Simulation summary

cubic LaO2 [Fm-3m] was studied in DFT-PBE, where its ΔE_f equals -2.6 eV/atom.
K3Au3PbPo [R3m] was studied in r2SCAN+rVV10, where its ΔE_f equals -0.4 eV/atom.
Within r2SCAN+rVV10, orthorhombic TiOsS2I2 [Imm2] is found to have a ΔE_f of -0.7 eV/atom.
tetragonal Cr2TiO6 [P4_2/mnm] was studied in DFT-r2SCAN, where its ΔE_f equals -2.5 eV/atom.
monoclinic FrInSe2 [C2/c] was studied in r2SCANh, where its ΔE_f equals -1.1 eV/atom.
Within DFT-r2SCAN, CoPdP6 [C2/m] is found to have a ΔE_f of -0.4 eV/atom.
Within r2SCAN+rVV10, BaCuN [C2/c] is found to have a ΔE_f of -0.5 eV/atom.
monoclinic PbGe2O6 [C2/m] was studied in DFT-r2SCAN, where its ΔE_f equals -1.5 eV/atom.
Within DFT-HSE06, Li3NbO4 [I-42m] is found to have a ΔE_f of -2.5 eV/atom.
Within r2SCAN+D4, P5N4Cl11 [P1] is found to have a ΔE_f of -0.7 eV/atom.
Within r2SCAN+U+rVV10, MgMnCl4 [P2/c] is found to have a ΔE_f of -1.9 eV/atom.
EuB2O3F2 [P321] was studied in HSE06+D3, where its ΔE_f equals -3.1 eV/atom.
hexagonal HfCo3Si2 [P6/mmm] was studied in DFT-r2SCAN, where its ΔE_f equals -0.6 eV/atom.
K2CdPdF6 [P4/mmm] was studied in DFT-r2SCAN, where its ΔE_f equals -2.4 eV/atom.
trigonal TiTa2S6 [P-31m] was studied in r2SCAN+rVV10, where its ΔE_f equals -1.3 eV/atom.
trigonal Ba2LaFe3O9 [P-3m1] was studied in DFT-r2SCAN, where its ΔE_f equals -2.4 eV/atom.
Within r2SCAN+D4, P3O5F3 [Cm] is found to have a ΔE_f of -2.3 eV/atom.
Within r2SCAN+rVV10, monoclinic Cs2TiS4 [C2/c] is found to have a ΔE_f of -1.4 eV/atom.
Within r2SCAN+rVV10, tetragonal copper tungsten selenide (Cu2WSe4) [I-42m] is found to have a ΔE_f of -0.4 eV/atom.
rhombohedral Ca2Ni3F15 [R3] was studied in r2SCAN+U, where its ΔE_f equals -2.4 eV/atom.
cubic SrTcO3 [Pm-3m] was studied in DFT-r2SCAN, where its ΔE_f equals -2.4 eV/atom.
Within r2SCAN+rVV10, cubic Cs2NiHgH6 [Fm-3m] is found to have a ΔE_f of -0.2 eV/atom.
In experiments on FeCl2 (R-3m), the formation enthalpy is -341.8 kJ/mol, or -1.181 eV/atom (298 K, review of thermochemical data). monoclinic ferrous chloride (FeCl2) [C2/m] was studied in r2SCAN+U, where its ΔE_f equals -1.2 eV/atom.
Mn2F5 [P4/n] was studied in r2SCAN+U, where its ΔE_f equals -2.8 eV/atom.